crystal, symmetry, case, experimental value, functional, remark, low-frequency dielectric constant
Sr2AsBr, R-3m, +1.2% biaxial strain in the (0001) plane, -, r²SCAN, -, 11.9
LaAg5F8, I-4m2, -, -, PBEsol, doubtful, 12.7
rocksalt SrO, "Fm-3m, no. 225", -, "static permittivity = 13.3 (273 K, dielectric measurement at 2 MHz)", r²SCAN, -, 16.9
rhombohedral SbAsN6, "R3, no. 146", "uniaxial [11-20] strain of +1.5%, laterally clamped", -, r²SCAN, doubtful, 13.5
monoclinic InGaSTe2, "Cc, no. 9", ε_biax = -1.5% in the (001) plane, -, r2SCAN+D3(BJ)-ATM, -, 11.8
tetragonal Na2CdSnS4, "I-4, no. 82", -, -, PBEsol, -, 7.8
orthorhombic BaLaAgS3, "Cmcm, no. 63", -, -, PBEsol, -, 15.7
tetragonal MgCdZn2Te4, "P-42m, no. 111", -, -, PBEsol, doubtful, 10.7
tetragonal Li2RaPbSe4, "I-42m, no. 121", -, -, PBEsol, doubtful, 12.2
rhombohedral SrB2HfO6, "R-3c, no. 167", -, -, PBEsol, -, 10.9
monoclinic BeZnS2, "Cm, no. 8", -, -, r²SCAN, -, 8.0
monoclinic CdZn2Te3, "Cc, no. 9", ε_biax = +0.75% in the (001) plane, -, PBEsol, doubtful, 11.9
orthorhombic MgSiN2, "Pna21, no. 33", under uniaxial strain of -2.4% in the [100] direction, unstrained MgSiN2 (Pna21): static permittivity = 9.5 (powder), PBEsol, -, 8.8
BeCdZn2O4, R3m, -, -, r²SCAN, doubtful, 44.0
orthorhombic Cu3TaS2Te2, "Cmm2, no. 35", pressurized to 4 GPa, -, r²SCAN, -, 8.4
cubic Sr2AuP, "Fm-3m, no. 225", -, -, LDA, doubtful, 43.3